Computed values

Co2NiSn [P4/mmm] was studied in LDA (remark: doubtful: it relaxed to a cell whose proportions differ from the given one's by over 8%), where its mean atomic volume equals 12.0 Å³/atom. Within PBEsol, InZnBa [#12] is found to have a mean atomic volume of 27.6 Å³/atom. Within PET-OMAD-S (machine-learned potential), ZnAuAgGeTe₄ [#82] is found to have a mean atomic volume of 29.8 Å³/atom. Measurements on unstrained Ta2Ba4O9 (P63/m) find a volume of 17.83 Å³/atom (diffraction). Within r²SCAN, 6H-Ta₂Ba₄O₉ [#176] (+2.4% [11̄00] uniaxial strain) is found to have a mean atomic volume of 17.8 Å³/atom. C₄H₈N₂S₂ [#15] (at a pressure of 4 GPa) was studied in HSE06+BSE, where its Eb^exc of the direct-exciton ground state equals 1.242 eV, its lowest bright exciton energy equals 4.206 eV and its BSE refractive index at 589 nm equals 2.072. Au₂SrP₂ [#139] (with the lattice vectors of SrNi₂P₂) was studied in WC, where its mean density of states in a window of roughly ±0.2 eV centred on EF equals 0.350 states/eV per atom. Within HSE06, In3Ga4P6As [R3m] (+2% biaxial strain in the (0001) plane) is found to have a theoretical smallest valence-to-conduction band gap at the same k-point of 1.279 eV, a strain energy of 9.482 meV/atom and an average of the two in-plane principal stresses (tension taken as positive) of 3.209 GPa. high-temperature WLa₂O₆ (biaxially strained by -2.25% in the (001) plane) was studied in r²SCAN (remark: without LO-TO splitting), where its highest phonon wavenumber at q = 0 (without LO–TO splitting) equals 897 cm^-1. GeSeS [#10] was studied in MACE-MPA-0 (machine-learned potential), where its mean atomic volume equals 24.0 Å³/atom. Sc2PSe [Pmmn] was studied in r²SCAN, where its lattice parameter along the a axis equals 3.797 Å, its lattice parameter b equals 5.365 Å, its c equals 7.704 Å, its density ρ equals 4.229 g/cc, its mean distance to the closest neighbouring atom equals 2.613 Å and its minimum first-shell distance around P equals 2.573 Å. BiCsSSe [#160] (biaxially strained by -0.8% in the (0001) plane) was studied in r2SCAN+SOC (remark: doubtful), where its hole effective mass mh* harmonically averaged over directions equals 0.700 m_0. Experimentally, AlFe0.5Ni0.5 (alloy, Pm-3m) has a formation enthalpy of -89 kJ/mol, or -0.4612 eV/atom (high-temperature direct synthesis calorimetry). Within r2SCAN-L, Al₂NiFe [#123] is found to have a heat of formation of -0.51 eV atom⁻¹.